Computed values

DFT (PBEsol) predicts that Sn substituting for Cu in Ba2CuO3 [Immm] (1 in 5) has a density of states within about 0.4 eV of the Fermi energy of 0.169 states/eV per atom.
PET-OMat-S (machine-learned potential) predicts that LiTiFePt [#216] has a heat of formation of -0.4 eV atom⁻¹.
In the lab, KHO (P21/m) shows a formation enthalpy of -425.85 kJ/mol, or -1.4712 eV/atom (298 K). r2SCAN meta-GGA gives KHO [#14] a heat of formation of -1.4 eV atom⁻¹.
In experiments on undoped GaN (P63mc), the band gap is 3.34 eV. HSE06 hybrid DFT gives Sb substituting for Ga in rock-salt GaN [Fm-3m] (1 in 27) a computed maximum bandgap in the neighbourhood of the Fermi energy of 1.278 eV and a computed ε(lowest unoccupied) − ε(highest occupied) of 0.455 eV.
MS1 predicts that the neutral sulfur self-interstitial in NaAuS2O8 [#14] (48-atom cell, chemical potentials of the pure elements) (remark: doubtful: it includes the strain energy of another functional's geometry) has an energy of formation of 1.8 eV.
SevenNet-l3i5 (machine-learned potential) gives Co2Cu2Al [#139] (remark: doubtful: it relaxed to a cell whose proportions differ from the given one's by over 8%) a G_Hill of 66.01 GPa, a Hill-averaged Young's modulus of 174.9 GPa, a second-order elastic constant C11 of 204.9 GPa, a second-order elastic constant C12 of 156.8 GPa, a second-order elastic constant C13 of 146.6 GPa and a second-order elastic constant C33 of 189.2 GPa.
HSE06 hybrid DFT predicts that the (110) surface plane of Sc5Co4Ga [#123] (d_slab = 8.8 Å) (remark: doubtful) has a work function φ of 3.9 eV.
DFT (PBEsol) gives the (010) surface plane of InGa3P2As2 [#8] (d_slab = 10.0 Å) a surface energy of 0.7 J m⁻².
HSE06 hybrid DFT gives a magnesium atom occupying a titanium lattice site in MnTiVSe4 [#1] (substituted fraction x = 1/4) a computed maximum bandgap in the neighbourhood of the Fermi energy of 1.200 eV, a computed ε(lowest unoccupied) − ε(highest occupied) of 1.200 eV, a M_tot per cell of 0.000 Bohr magnetons and a maximum atom-resolved spin moment of 4.570 Bohr magnetons.
SevenNet-l3i5 (machine-learned potential) predicts that ZnCdGaNO2 [P21] has a G_Hill of 44.42 GPa, a Hill-averaged Young's modulus of 119.4 GPa, a frequency of the highest optical mode at Γ in the computed cell of 667.7 cm^-1, an alloy formation enthalpy from the Cmc21 parent compounds Zn2GaNO2 and Cd2GaNO2 of -0.506 meV/atom, a νH of 0.344 and a longitudinal wave speed cL in a polycrystal of 5.578 km/s.
HSE06 hybrid DFT gives a (100)-oriented film of BaCdBiF (approximately 9 Å thick, indexed in the ordered unit cell, with P on the outermost Bi sites) a computed band gap of 0.9 eV.
DFT (PBEsol) gives the (001) surface plane of Rh2Sn [#62] (d_slab = 8.0 Å) a work function φ of 4.7 eV.
SCAN predicts that a neutral B interstitial in Ta2NbN3 [P63/mmc] (48-atom cell) has a density of states within about 0.4 eV of the Fermi energy of 0.288 states/eV per atom.
r2SCAN meta-GGA predicts that TiMo [#59] has a density of states within about 0.4 eV of the Fermi energy of 1.100 states/eV per atom.
SG4 predicts that CaNbIr2Al [#119] has a density of states within about 0.2 eV of the Fermi energy of 0.798 states/eV per atom.
r2SCAN meta-GGA gives neutral nitrogen in an interstitial position in Ir5Co4 [#139] (cell size N_atoms = 27) (remark: not the ground state) a maximum change in position of a host atom of 0.119 Å.